Simulation summary

Task: estimate the r2SCAN result for K2Ta2Se3S in P3m1 (remark: without LO-TO splitting).
Answer: highest zone-center phonon 364 cm-1

Task: estimate the SevenNet-0 (machine-learned potential) result for FeCo2Ni9 in P4/mmm (remark: without LO-TO splitting).
Answer: highest zone-center phonon 296 cm-1

Q: What does MACE-MPA-0 (machine-learned potential) give for Pd3InSn2 in P6/mmm (remark: without LO-TO splitting)?
A: The highest zone-center phonon is 202 cm-1.

Task: estimate the PBEsol result for Mo4Ru2NiAl9 in P4mm (remark: without LO-TO splitting).
Answer: highest zone-center phonon 426 cm-1

Q: What does PBEsol give for SrCa2Sn4 in Immm (remark: without LO-TO splitting)?
A: The highest zone-center phonon is 188 cm-1.

Q: What does PET-OMat-S (machine-learned potential) give for GeAs2S2Te2 in Pmm2 (remark: without LO-TO splitting)?
A: The highest zone-center phonon is 383 cm-1.

Q: What does r2SCAN give for Mg2Cd2S3Se in Cmm2 (remark: without LO-TO splitting)?
A: The highest zone-center phonon is 336 cm-1.

Task: estimate the MACE-MPA-0 (machine-learned potential) result for Mn3FePd2 in P4/mmm (remark: without LO-TO splitting).
Answer: highest zone-center phonon 214 cm-1

Q: What does PET-OMat-S (machine-learned potential) give for Mn2Fe9Co in P-6m2 (remark: without LO-TO splitting)?
A: The highest zone-center phonon is 289 cm-1.

Task: estimate the PET-OMat-S (machine-learned potential) result for CsVCl6 in F-43m (remark: without LO-TO splitting).
Answer: highest zone-center phonon 330 cm-1

Q: What does rigid-ion Morse (force field) give for SrAl2ZrO6 in R32 (remark: without LO-TO splitting)?
A: The highest zone-center phonon is 903 cm-1.

Task: estimate the PET-OMat-S (machine-learned potential) result for HfTi2Cu in P4/mmm (remark: without LO-TO splitting).
Answer: highest zone-center phonon 222 cm-1

Q: What does SevenNet-l3i5 (machine-learned potential) give for TiNi2Al5 in Cm (remark: without LO-TO splitting)?
A: The highest zone-center phonon is 386 cm-1.

Task: estimate the LDA result for PuRh3 in Pm-3m (remark: without LO-TO splitting).
Answer: highest zone-center phonon 183 cm-1

Q: What does MACE-MPA-0 (machine-learned potential) give for RuPtNi4 in C2/m (remark: without LO-TO splitting)?
A: The highest zone-center phonon is 221 cm-1.

Task: estimate the SevenNet-0+D3(BJ) (machine-learned potential) result for CO2 in P4_2/mnm (3 GPa) (remark: without LO-TO splitting).
Answer: highest zone-center phonon 2329 cm-1
In the lab, CO2 (alpha-CO2 (cubic), Pa-3) shows a highest zone-centre phonon of 2344 cm⁻¹ (film, 65 K, infrared transmission spectroscopy).